DFT results

| Compound | Symmetry | Case | Method | Remark | Result | experiment |
|---|---|---|---|---|---|---|
| (C₄H₈S₂)(Br₂) | C2/m | - | r2SCAN+D4 | - | V/N 13.8 Å³ per atom | - |
| FePtSn2 | P-3m1 | - | PBE | - | maximum magnetic moment on an individual atom 2.25 Bohr magnetons; net magnetization 0.00 T; absolute spin polarisation at the Fermi level 0.0 %; energy advantage of parallel spin alignment over the best alternative arrangement -44 meV per magnetic atom | - |
| MnCoSe₂ | P4̄m2 | - | HSE06 | - | calculated energy band gap 1.86 eV | - |
| RbP2N3S | P21 | - | r2SCAN+rVV10 | - | shear modulus 21 GPa; E 54 GPa | - |
| Nb₂Ti₅B₁₂ | Immm | - | r2SCAN | - | net magnetic moment μ 0.00 μB per atom | - |
| chalcopyrite-type ZnGeP₂ | - | - | HSEsol | - | V/N 19.6 Å³ per atom | volume = 20.05 Å³/atom (diffraction) |
| Cs3Cr2Cl9 | R3m | - | r2SCAN+U | the magnetic order is undecided | maximum magnetic moment on an individual atom 2.70 Bohr magnetons; net magnetization 0.00 T; energy advantage of parallel spin alignment over the best alternative arrangement 0.0 meV per magnetic atom | - |
| HfTiB4 | P6/mmm | - | r2SCAN | - | theoretical density 8.11 g/cm^3; energy above the lowest-energy combination of other phases 12 meV atom⁻¹; energy of cohesion 7.05 eV/atom; D(E_F) 0.11 per eV per atom | - |
| Mn₃Ba₄O₁₀ | Cmce | - | a study of an altermagnet's splitting in HSE06 (with r2SCAN's k-mesh correction) | from a coarse k-mesh | mean AM spin splitting at the HSE06 level 0.006 eV | - |
| Na3LaI3Br3 | R3 | - | r2SCAN+rVV10 | - | V/N 35.4 Å³ per atom | - |
| Cr₂Na₂GeO₆ | C2 | - | PBE | - | maximum magnetic moment on an individual atom 2.33 Bohr magnetons; net magnetization 0.00 T; energy advantage of parallel spin alignment over the best alternative arrangement -62 meV per magnetic atom | - |
| Ga₂CoMn₄V | R3m | - | r2SCAN | - | maximum magnetic moment on an individual atom 3.62 Bohr magnetons; net magnetization 0.37 T; absolute spin polarisation at the Fermi level 22 % | - |
| Co₅O₈ | F4̄3m | - | r2SCAN | - | theoretical density 5.58 g/cm^3; energy of cohesion 4.78 eV/atom; D(E_F) 0.752 per eV per atom | - |
| SiO₂ | P3₁21 | - | diffusion Monte Carlo on cohesion (with LDA's fixed nodes) | - | cohesive energy E_coh from diffusion quantum Monte Carlo 6.46 eV/atom | SiO2 (phase not stated): cohesive energy = 433 kcal/mol |
| B2 AuHo | - | - | PBE | - | shear modulus 33.8 GPa; E 90 GPa | - |
| LiCaYF6 | P-3 | - | r2SCAN | - | theoretical density 4.05 g/cm^3; energy above the lowest-energy combination of other phases 24 meV atom⁻¹ | - |
| hexagonal SnNi₃ | - | - | r2SCAN | - | heat of formation -0.13 eV/atom | formation enthalpy = -93.8 kJ/mol |
| Sn₂Cs₃HO₃ | P3̄m1 | - | vdW-DF3-opt2 | - | theoretical density 4.46 g/cm^3; energy above the lowest-energy combination of other phases 115 meV atom⁻¹ | - |
| Li₃PO₄ | I4̄2m | - | r2SCAN0 | - | net magnetic moment μ 0.00 μB per atom | - |
| BaYCo2O5 | P4/mmm | - | r2SCAN+U | - | maximum magnetic moment on an individual atom 2.22 Bohr magnetons; net magnetization 0.00 T; absolute spin polarisation at the Fermi level 0.0 %; energy advantage of parallel spin alignment over the best alternative arrangement -37 meV per magnetic atom | - |
| Th3InN | Pm-3m | - | r2SCAN | - | heat of formation -0.84 eV/atom | - |
| GaBe₂Ti | Fm3̄m | - | r2SCAN | - | heat of formation 0.02 eV/atom | - |
| Mg₄Rb₃Sb₅O₁₈ | C2 | no spin | r2SCAN+rVV10 | - | theoretical density 4.19 g/cm^3; energy of cohesion 4.56 eV/atom | - |
| AlTlTe₂ | I4̄2d | - | r2SCAN+rVV10 | - | heat of formation -0.47 eV/atom | - |